DFT results

compound; space group; functional; volume [Å³/atom]; measured
mullite-type Bi2Fe2Ga2O9; -; r2SCAN+U; 13.4; volume 13.39 Å³/atom (diffraction)
Cu2VO5 (copper vanadium oxide); Pnnm, #58; r2SCAN+U; 13.1; -
Ca2YW2O8(AsO4); I4_1/a, #88; r2SCAN+rVV10; 12.3; volume 12.41 Å³/atom (293 K, diffraction)
AgPtF6 (silver platinum fluoride); P-1, #2; r²SCAN; 13.6; -
Rh7Sn; P4/mmm; r²SCAN; 14.4; -
Hf3ZnO; Cmcm; r²SCAN; 16.1; -
Pd3Ge (palladium germanide); I4/mcm, #140; r²SCAN; 14.9; -
WC-type molybdenum monocarbide; -; r²SCAN; 10.4; -
RbCu2TaS4; Ama2; HSE; 25.5; -
Rh2TiSi (rhodium titanium silicide); I4/mmm, #139; r²SCAN; 13.6; -
V3MoO6; R3; r2SCAN+rVV10; 10.2; -
Bi10Te3 (bismuth telluride); R-3m, #166; HSE06+D3; 33.0; -
CuTi4Se8 (copper titanium selenide); F-43m, #216; r2SCAN+rVV10; 21.4; -
RaCo2(PO4)2; P-3, #147; r2SCAN+U; 15.9; -
2H-silver aluminum oxide; -; r²SCAN; 11.0; volume 11.09 Å³/atom (diffraction)
Y4Ga2O (yttrium gallium oxide); Cmce, #64; r²SCAN; 23.1; -
ordered ScSe0.75S0.25; Cmmm, #65; GGA-PBEsol; 19.0; -
Y2Mo2Si2C; C2/m, #12; r²SCAN; 17.6; -
Sr6GaN5; P63/mcm; r2SCAN+rVV10; 20.6; volume 20.85 Å³/atom (173 K, diffraction)
Rb2LiTbCl6 (rubidium lithium terbium chloride); I4/m, #87; r²SCAN; 27.7; -
Zr2Zn intermetallic; I4/mmm, #139; GGA-PBEsol; 19.7; -
Na2CeO3; C2/c; r²SCAN; 14.2; -
LiSn3AsTe5; R3m; HSE; 29.7; -
Y3O (yttrium oxide); R-3c, #167; r2SCAN+rVV10; 23.1; -